Simulation summary

- Co5Pd (space group P-3m1, #164): BEEF-vdW enthalpy of formation 0.06 eV atom⁻¹
- CsKMoOF5 (space group Imm2, #44): HSE06 enthalpy of formation -2.76 eV atom⁻¹
- Ag2ZnSnO4 (space group Pc): PBEsol enthalpy of formation -0.90 eV atom⁻¹
- Fe2Hf3Si4 (space group C2/m, #12): MACE-MPA-0 (machine-learned potential) enthalpy of formation -0.72 eV atom⁻¹
- ordered In0.875Ga0.125Se0.625S0.375 (space group Pm, #6), 2D sheet, 1-layer: PBEsol+D3(BJ) (remark: doubtful: it includes the strain energy of another functional's geometry) enthalpy of formation -0.42 eV atom⁻¹
- In5NP3As (space group R3m, #160): PBEsol enthalpy of formation -0.05 eV atom⁻¹
- A15 V3Si (space group Pm-3n): LDA enthalpy of formation -0.51 eV atom⁻¹ [experiment: formation enthalpy = -163.3 kJ/mol (powder, 298.15 K, fluorine bomb combustion calorimetry)]
- TiPtAu (space group P4/nmm, #129): r2SCAN+rVV10 enthalpy of formation -0.79 eV atom⁻¹
- calcium pyrovanadate (Ca2V2O7) (space group C2/m, #12): r2SCAN+D3(BJ)-ATM enthalpy of formation -3.03 eV atom⁻¹ [experiment: Ca2V2O7 (P-1): formation enthalpy = -3083 kJ/mol, or -2.905 eV/atom (298 K, Kubaschewski's thermochemical tables)]
- Rh2Co3 (space group I4/mmm, #139): PBEsol enthalpy of formation 0.07 eV atom⁻¹
- Ru2PtAl3 (space group Cmmm, #65): r2SCAN enthalpy of formation -0.95 eV atom⁻¹
- ordered Sb2S0.5Te2.5 (space group Pm, #6): LDA (remark: doubtful: it includes the strain energy of another functional's geometry) enthalpy of formation -0.12 eV atom⁻¹
- lead ferrotantalate (Pb2FeTaO6) (space group I4/m, #87): r2SCAN (remark: not the ground state) enthalpy of formation -2.02 eV atom⁻¹
- MoGeO2 (space group R-3m): r2SCAN+rVV10 enthalpy of formation -1.34 eV atom⁻¹
- ScNi (space group Pm-3m, #221): PBEsol enthalpy of formation -0.50 eV atom⁻¹ [experiment: formation enthalpy = -89.4 kJ/mol (powder, direct synthesis calorimetry)]
- Ti8Al2C3N3 (space group P3m1, #156): HSE06 enthalpy of formation -1.27 eV atom⁻¹
- ordered Sc2Sn0.25Si0.25Ge0.5S (space group C2/m, #12): PBEsol enthalpy of formation -1.34 eV atom⁻¹
- Zr6IrBiSb (space group P-6, #174): PBEsol enthalpy of formation -0.64 eV atom⁻¹
- Mg3MnSn2Br18 (space group P-1, #2): PBEsol (remark: doubtful: it relaxed to a cell whose proportions differ from the given one's by over 8%) enthalpy of formation -1.03 eV atom⁻¹
- Ca2AuGe2 (space group C2/m, #12): PET-MAD-S 1.6 (machine-learned potential) enthalpy of formation -0.75 eV atom⁻¹
- V3WAl2C2 (space group P3m1, #156): HSE06 (remark: doubtful: it includes the strain energy of another functional's geometry) enthalpy of formation -0.50 eV atom⁻¹
- ordered PbSnS0.5Te0.25Se1.25 (space group Pm, #6): r2SCAN enthalpy of formation -0.51 eV atom⁻¹
- CrMnFeNi5 (space group Immm, #71): TM (remark: doubtful: it includes the strain energy of another functional's geometry) enthalpy of formation -0.06 eV atom⁻¹
- Zr2NbTi3Ge2Si (space group Amm2, #38): LAK (remark: doubtful: it includes the strain energy of another functional's geometry) enthalpy of formation -0.75 eV atom⁻¹